DFT results

crystal; space group; case; method; calculated band gap [eV]; measured
ScPoBr; Pmmn; -; HSE06+D3; 0.81; -
ZnPtTi4; -; film, in (101) orientation,, about 9 Å thick, with niobium in place of the outermost titanium; PBEsol; 0.00; -
triclinic Cu2Au2Cs4TeSe2S; P1, triclinic; -; mBJ; 2.11; -
AuAg4Sn; -; (010) film, about 9 Å thick (on the ordered crystal's own axes), with In for the outermost Sn; HSEsol; 0.00; -
hexagonal PtTe2; P63mc, hexagonal; 2D form, 2 monolayers; rVV10; 0.00; PtTe2 (layered 1T, P-3m1): band gap 0.5 eV (monolayer, scanning tunneling spectroscopy)
Ru2CoNi; P-6m2; -; PBEsol+DMFT; 0.00; -
tetragonal Ni4CaSb2(100) surface; P42/mnm, tetragonal; film 7.5 angstroms in thickness; PBEsol+DMFT; 0.00; -
InTlSe; -; film, in (100) orientation,, around 11 Å in thickness, indices relative to the ordered structure's axes, outermost Tl exchanged for Cs; HSE06; 0.59; -
RhAu8; I4/mmm; (001) surface, 8.1 Å film; HSE06; 0.00; -
rhombohedral La2Se3(0001) surface; R-3c, rhombohedral; film 13.0 angstroms in thickness; LDA; 2.05; bulk La2Se3 (I-43d): band gap 2.3 eV
orthorhombic Cs2As2P; Fmmm, orthorhombic; -; HSE06; 1.13; -
LaTa2Ge2C; P4/mmm; -; optB86b-vdW; 0.00; -
tetragonal SnAuPd; I4mm, tetragonal; -; HSE12s; 0.00; -
monoclinic IrYO4; P21/c, monoclinic; -; HSE06; 0.00; -
Sc3SiSe; -; film, in (100) orientation,, ca. 15 Å thick, in the ordered crystal's own setting; HSE06; 0.00; -
monoclinic GaAgOS; P21/c, monoclinic; -; HISS; 2.38; -